Simulation summary

orthorhombic ClSTi (Pmmn) was studied in r2SCAN+rVV10, where its average volume per atom equals 20 Å³ per atom.
tetragonal K2O12P4Sr (I-4) was studied in PBE0, where its average volume per atom equals 15 Å³ per atom. Experimentally, it has a volume of 14.74 Å³/atom (296 K, diffraction).
Within r2SCAN+U, monoclinic Mg5O6V (C2/m) is found to have an average volume per atom of 9 Å³ per atom.
Within r²SCAN, monoclinic Bi7O18Ta3 (C2/m) is found to have an average volume per atom of 15 Å³ per atom. Measurements on Bi7O18Ta3 (C2/m) find a volume of 14.47 Å³/atom (293 K, diffraction).
Within r2SCAN+D4, orthorhombic LaO9SbTa2 (Cmcm) is found to have an average volume per atom of 13 Å³ per atom.
Ba3ZnO4 (Cmc21) was studied in r²SCAN, where its average volume per atom equals 20 Å³ per atom.
hexagonal Hf2NS (P6_3/mmc) was studied in r²SCAN, where its average volume per atom equals 14 Å³ per atom.
hexagonal niobium(IV) telluride (NbTe2) (P-6m2) was studied in r2SCAN+rVV10, where its average volume per atom equals 28 Å³ per atom. In experiments on NbTe2 (C2/m), the volume is 26.20 Å³/atom (diffraction).
tetragonal NiSb4SnZr10 (I422) was studied in r²SCAN, where its average volume per atom equals 22 Å³ per atom.
tetragonal Ag3Pb (I4/mmm) was studied in r²SCAN, where its average volume per atom equals 20 Å³ per atom.
Within r²SCAN, rhombohedral F6IrNi (R-3) is found to have an average volume per atom of 12 Å³ per atom.
Within r2SCANh, Mg3Fe4V6O24 (P-1) is found to have an average volume per atom of 12 Å³ per atom.
Within r²SCAN, Mg2VO3 (I4/mmm) is found to have an average volume per atom of 10 Å³ per atom.
Ca2AgGaTe4 (I-42m) was studied in r2SCAN+rVV10, where its average volume per atom equals 37 Å³ per atom.
Within r2SCAN+rVV10, monoclinic Ag2CdS3SeSi (Pc) is found to have an average volume per atom of 23 Å³ per atom.
orthorhombic Al2BiNdO6 (Imm2) was studied in r2SCAN+rVV10, where its average volume per atom equals 11 Å³ per atom.
Within r2SCAN+rVV10, cubic Th3Y (Pm-3m) is found to have an average volume per atom of 32 Å³ per atom.
Within r²SCAN, orthorhombic La2NiZn (Amm2) is found to have an average volume per atom of 26 Å³ per atom.
tetragonal BaGa2Rh2 (I4/mmm) was studied in r²SCAN, where its average volume per atom equals 20 Å³ per atom.
Within r2SCAN+rVV10, rhombohedral CuRb3Te2 (R-3c) is found to have an average volume per atom of 44 Å³ per atom.
LaTeCl (P4/nmm) was studied in r²SCAN, where its average volume per atom equals 29 Å³ per atom.
Sr3Fe2MoO9 (P21/c) was studied in r2SCAN+U, where its average volume per atom equals 12 Å³ per atom.
orthorhombic NbTaW (Fmm2) was studied in r²SCAN, where its average volume per atom equals 17 Å³ per atom.
Within r2SCAN+rVV10, tetragonal CeGeO8Zr2 (I-42m) is found to have an average volume per atom of 12 Å³ per atom.